Computed values

Nb1 Pd6 Pt2 (C2/m, monoclinic), (001) facet, 11.8 Å film / r2SCAN / work function 4.94 eV
Ge1 Se1 (R3̄m, rhombohedral), freestanding sheet, 1 layer / MVS (remark: doubtful) / electron affinity χ 3.35 eV [experiment: Ge1 Se1 (Pnma): electron affinity 4.27 eV (ionisation energy less the band gap)]
In1 Li1 Se2 (R3̄m, rhombohedral), (101̄0) facet, 6.7 Å film / HSEsol / calculated bandgap energy 2.07 eV [experiment: bulk In1 Li1 Se2 (Pna21): band gap 2.86 eV]
stannite Cu₂ZnGeSe₄ / HSE06 (remark: doubtful) / calculated max. energy gap near EF 0.830 eV [experiment: Cu2ZnGeSe4 (phase not stated): band gap 1.63 eV (direct)]
Ni1 Si1 Ti1 (P6̄2m, hexagonal) / PBEsol (remark: without LO-TO splitting) / highest optical phonon frequency at Γ 439 cm^-1
Bi1 Ti6 Zn1 (Pm3̄, cubic) / r2SCAN / lattice constant a 5.174 angstrom
C2 Si1 V4 (Cmcm, orthorhombic) / SG4 / DOS within ~0.4 eV of EF 0.603 states/eV per atom
Ca1 Se1 Te1 Y1 (R3m, rhombohedral), (112̄0) facet, 8.4 Å film / WC / work function 2.92 eV
Ni1 Pt2 (I4/mmm, tetragonal), (001) facet, 16.5 Å film / HSEsol (remark: doubtful: it includes the strain energy of another functional's geometry) / surface energy γ 2.04 J m⁻²
tetragonal PdS, Mo substitutional on Pd (site 3 of 3), 1 in 16 / BLYP (remark: doubtful: it includes the strain energy of another functional's geometry) / substitution energy E_sub 0.92 eV
Ag1 Ru1 Sc1 Zr1 (P4mm, tetragonal), (110) facet, 6.7 Å film / PBEsol / calculated bandgap energy 0.00 eV
Cd1 Se1 Te4 Zn4 (Imm2, orthorhombic), (100) facet, 8.6 Å film / Stillinger-Weber (force field) / surface energy γ 0.73 J m⁻²
Ni4 Ru1 (I4/m, tetragonal), neutral C interstitial defect, 30-atom cell, Ru-rich / MACE-MPA-0 (machine-learned potential) / E_form 0.52 eV
Ag2 Au2 Bi1 In2 Sb1 (Amm2, orthorhombic) / PBEsol / formation energy per atom -0.05 eV atom⁻¹
A15 Mo₃Ge (Pm3̄n, cubic), In substitutional on Ge, 1 in 8 / PET-OMat-S (machine-learned potential) / substitution energy E_sub 1.53 eV
Mg3 Zr2 (R3̄m, rhombohedral), Cd substitutional on Mg (next to 9 Mg and 3 Zr), 8.33% Cd / MS1 / DOS within ~0.4 eV of EF 0.733 states/eV per atom
Y16Sc3Al5O36 (P1) / LDA (remark: doubtful) / hole effective mass mh* harmonically averaged over directions 6.986 m_e
TiNb3C3 (R3m), neutral N interstitial, 28-atom cell / r2SCAN+SOC / DOS within ~0.4 eV of EF 0.324 states/eV per atom
Cd2 Cu1 O8 P2 (P1̄, triclinic), (001) facet, 19.5 Å film / HISS / calculated bandgap energy 4.99 eV
Nb3 Ni1 (Pm3̄n, cubic), Fe substitutional on Ni, 1 in 8 / r2SCAN / DOS within ~0.4 eV of EF 1.023 states/eV per atom
NbW5Mo2 (I4/mmm), neutral W vacancy (next to 8 W), 32-atom cell, from the pure elements / HSE06 (remark: doubtful: it includes the strain energy of another functional's geometry) / E_form 4.97 eV
PtPdAgGa (P4mm) / PET-OMAD-S (machine-learned potential) / elastic stiffness coefficient c44 68.98 GPa / Voigt-Reuss-Hill Poisson ratio ν_VRH 0.347
K2Pb2AsSb (P3m1), (11-20) surface, 4.4 Å film / HISS / valence band maximum below the vacuum level 2.86 eV
Al1 Ba1 Zn2 (R3̄m, rhombohedral), neutral Zn-on-Al antisite, 32-atom cell / HSE06 / DOS within ~0.4 eV of EF 0.533 states/eV per atom
Ga2 Lu1 Ni1 (Cmcm, orthorhombic) / MVS / DOS within ~0.4 eV of EF 0.344 states/eV per atom
Mg7In2Ga2 (C2/m), Tl substituting for In, 1 in 6 / HSE06 (remark: doubtful: it includes the strain energy of another functional's geometry) / substitution energy E_sub 0.16 eV
As2 Cr1 Cu1 Sr1 (I4̄m2, tetragonal), (100) facet, 6.0 Å film / MACE-MPA-0 (machine-learned potential) / surface energy γ 0.89 J m⁻²
Pb2 S1 Se1 (P4/mmm, tetragonal), Sb substitutional on Se, under +0.75% of biaxial strain in the (001) plane, 1 in 8 / SCAN / calculated E_LUMO − E_HOMO 0.000 eV
B1 Mg3 N3 (P4/mmm, tetragonal), (110) facet, 10.9 Å film / optB88-vdW / electron affinity χ 3.46 eV
Mo2 Se6 Ta1 (Cm, monoclinic), freestanding sheet, 2 layers / HSE06+D3(BJ) / DOS within ~0.2 eV of EF 0.324 states/eV per atom
Pt1 Zn3, (100)-cut slab, about 8 Å thick / rev-vdW-DF2 (remark: doubtful) / work function 4.77 eV
C3 Hf2 Nb1 (P3̄m1, trigonal), (101̄0) facet, 11.1 Å film / PBEsol / work function 3.74 eV